{"compound": "RaNiO₃", "space_group": "R3̄m", "method": "r2SCAN+U", "calculated min. direct gap [eV]": 0.31}
{"compound": "samarium orthoaluminate", "space_group": "Pnma", "system": "temperature: 300", "method": "Boltzmann equation in PET-OMat, on a structure that the potential relaxed and DFT didn't", "relative weight of the Wigner coherence term in κ_lat at room temperature (BTE with an ML interatomic potential) [%]": 8.58, "4ph share of the total scattering rate of heat-carrying phonons at room temperature (phonon BTE with an ML potential) [%]": 3.8, "phonon mean free path at 50% cumulative lattice thermal conductivity at room temperature (BTE, machine-learning potential) [nm]": 55.2, "phonon thermal conductivity along a at room temperature from the BTE with MLIP force constants [W/mK]": 7.12, "κ_L along b at room temperature (BTE, MLIP) [W/mK]": 8.11, "c-axis phonon thermal conductivity κ_ph at room temperature (Boltzmann transport equation, MLFF) [W/mK]": 9.43}
{"compound": "AuScO₂", "space_group": "R3̄m", "system": "temperature: 300", "method": "DFT (r2SCAN)", "lattice contribution to the thermal conductivity at room temperature, maximized over direction (Boltzmann equation, r2SCAN functional) [W/mK]": 22.25, "direction-averaged phonon thermal conductivity of the isotopically pure crystal at room temperature from the Boltzmann transport equation with r2SCAN [W/mK]": 17.82, "Γ_4ph/Γ_total of heat-carrying phonons at room temperature (r2SCAN, BTE) [%]": 13.3, "phonon mean-free-path at a normalised accumulated thermal conductivity of 0.5 at room temperature (Peierls–Boltzmann equation, r²SCAN) [nm]": 42.8, "r2SCAN phonon thermal conductivity in the a direction at room temperature from Boltzmann transport theory [W/mK]": 15.59, "b-axis lattice thermal conductivity at room temperature from the Boltzmann transport equation with r2SCAN [W/mK]": 15.59}
{"compound": "2H-molybdenum ditelluride", "space_group": "P6₃/mmc", "experiment": "MoTe2 (P21/m): formation enthalpy = -84 kJ/mol (powder, 298.15 K, quoted from O'Hare and Hope)", "method": "vdW-DF3-opt2", "E_f [eV per atom]": -0.3}
{"compound": "YN", "space_group": "F-43m", "system": "wavelength: 266, thickness: 1000, diameter: 30, bias: 2, gap: HSE06, bands: hse06", "method": "HSE06, with r2SCAN's spin-orbit correction", "calculated photodiode E_g [eV]": 3.04}
{"compound": "Dy₅Se₆S", "space_group": "C2/m", "method": "r2SCAN+rVV10", "remark": "4f levels left out", "calculated band gap E_g [eV]": 0.0}
{"compound": "LaIn14As", "space_group": "P4/mmm", "method": "r2SCAN+rVV10", "photon-energy span of the hyperbolic band [eV]": 0.00, "CIE 1976 a,b chroma": 1, "CIE L*": 95, "a* value": 0.00, "CIE b*": 1, "lowest of the three principal plasma energies [eV]": 1.20}
{"compound": "SrP", "space_group": "P6̄2m", "method": "DFT (r2SCAN)", "incompressibility [GPa]": 48}
{"compound": "AgRhSe₂", "space_group": "R3m", "system": "element: Ag", "method": "r2SCAN+rVV10, harmonic", "lowest Γ-point optical phonon frequency (r2SCAN, negative if imaginary) [cm-1]": 38, "highest Γ-point phonon frequency without LO-TO splitting (r2SCAN) [cm-1]": 258, "lowest cell-doubling phonon frequency (r2SCAN, negative if imaginary) [cm-1]": 4, "frequency of the most unstable phonon mode from r2SCAN (negative, or 0 if all modes are stable) [cm-1]": -16, "r²SCAN maximum phonon frequency ω_max [cm-1]": 260}
{"compound": "ZnCoRhO4", "space_group": "P4122", "system": "temperature: 300", "method": "hybrid DFT (HSE06)", "lattice contribution to the thermal conductivity at room temperature, maximum over all directions (Boltzmann transport, HSE06) [W/mK]": 50.28, "directionally averaged lattice thermal conductivity κ_L of the isotopically pure crystal at room temperature from the HSE06 phonon BTE [W/mK]": 51.05, "proportion of heat-carrying phonon scattering due to 4-phonon interactions at room temperature (Peierls-Boltzmann equation, HSE06 hybrid functional) [%]": 3.7, "κ-weighted median phonon MFP (HSE06, BTE, 300 K) [nm]": 244.7, "lattice thermal conductivity along the a axis at room temperature from the Boltzmann transport equation with HSE06 [W/mK]": 48.96, "BTE-calculated LTC along the b axis at room temperature using HSE06 [W/mK]": 48.96}
{"compound": "D022 TaNi3", "space_group": "I4/mmm", "method": "DFT (r2SCAN)", "density [g cm⁻³]": 12.35, "energy relative to competing phases [meV per atom]": -73, "cohesive energy E_c [eV per atom]": 5.82, "DOS(E_F) [per eV per atom]": 0.36}
{"compound": "K₈LiTe", "space_group": "P3̄m1", "method": "DFT (r2SCAN)", "cell volume per atom [Å3/atom]": 63}
{"compound": "(0001)-oriented Hg₃W₈Se₁₆ surface", "space_group": "P3̄m1", "method": "r2SCAN+rVV10", "surface energy [J m-2]": 0.2}
{"compound": "Sc₃Ru₄In", "space_group": "Im3̄m", "method": "DFT (r2SCAN)", "density [g cm⁻³]": 8.32, "energy relative to competing phases [meV per atom]": 20, "cohesive energy E_c [eV per atom]": 5.43, "DOS(E_F) [per eV per atom]": 0.79}
{"compound": "PbSn3Se4", "space_group": "R3m", "method": "r2SCAN+rVV10", "magnetic moment [μB/atom]": 0.0}
{"compound": "MgCd₂Sb₆", "space_group": "F222", "system": "temperature: 600, bands: hse06, carriers: electrons, doping: 19", "method": "strained cells' stresses (r2SCAN+rVV10)", "longitudinal (P-wave) modulus fed into AMSET [GPa]": 56}
{"compound": "Ba2Sn3O8", "space_group": "C2/m", "system": "(100) surface", "method": "DFT (r2SCAN)", "ionization potential [eV]": 3.3}
{"compound": "beryllium silicon nitride", "space_group": "Pmc2₁", "method": "DFT (r2SCAN)", "lattice contribution to the thermal conductivity at room temperature, maximized over direction (Boltzmann equation, r2SCAN functional) [W/mK]": 274.28}
{"compound": "Dy6ZnTiO12", "space_group": "Cm", "method": "DFT (r2SCAN)", "cell volume per atom [Å3/atom]": 13}
{"compound": "NaYMg₂Cd₄Te₈", "space_group": "P3̄m1", "method": "r2SCAN+rVV10", "incompressibility [GPa]": 38}
{"compound": "Li4Mg2AlSi", "space_group": "P-4m2", "method": "DFT (r2SCAN)", "cell volume per atom [Å3/atom]": 17}
{"compound": "RhVO4", "space_group": "Pnc2", "system": "no spin", "method": "r2SCAN+U", "density [g cm⁻³]": 6.00}
{"compound": "Ti₂O₂N", "space_group": "Immm", "method": "DFT (r2SCAN)", "density [g cm⁻³]": 4.41, "cohesive energy E_c [eV per atom]": 6.74, "DOS(E_F) [per eV per atom]": 0.283}
{"compound": "Nb₂MoSe", "space_group": "P4/nmm", "method": "DFT (r2SCAN)", "incompressibility [GPa]": 74}
{"compound": "CsCu₂NbTe₄", "space_group": "C2", "method": "r2SCAN+rVV10", "density [g cm⁻³]": 5.64, "energy relative to competing phases [meV per atom]": -15, "cohesive energy E_c [eV per atom]": 3.82}
{"compound": "Mg₃Ni₂₀B₆", "space_group": "Fm3̄m", "method": "DFT (r2SCAN)", "modulus of rigidity (G) [GPa]": 96, "E [GPa]": 251}
{"compound": "Ga₂Ge₂S₇", "space_group": "Imm2", "method": "r2SCAN+rVV10", "incompressibility [GPa]": 37}
{"compound": "CaOs₂O₆", "space_group": "P3̄1m", "method": "DFT (r2SCAN)", "cell volume per atom [Å3/atom]": 13}
{"compound": "CaIn₃N₄", "space_group": "P4̄3m", "method": "r2SCAN+rVV10", "plasma frequency along the a axis [eV]": 0.98, "b-axis plasma frequency [eV]": 0.98, "c-axis plasma frequency [eV]": 0.98, "maximum plasma frequency over all directions [eV]": 0.98}
{"compound": "HfTiNb₄O₈N₄", "space_group": "Pc", "method": "Meep, on r2SCAN with the gap of HSE06", "flat-lens zone efficiency η under 532 nm illumination [%]": 80}
{"compound": "Rb5SnP3", "space_group": "Pnma", "method": "DFT (r2SCAN)", "E_f [eV per atom]": -0.4}
{"compound": "FeAuO₂", "space_group": "P4₁2₁2", "method": "r2SCAN+U", "density [g cm⁻³]": 7.49, "energy relative to competing phases [meV per atom]": 193}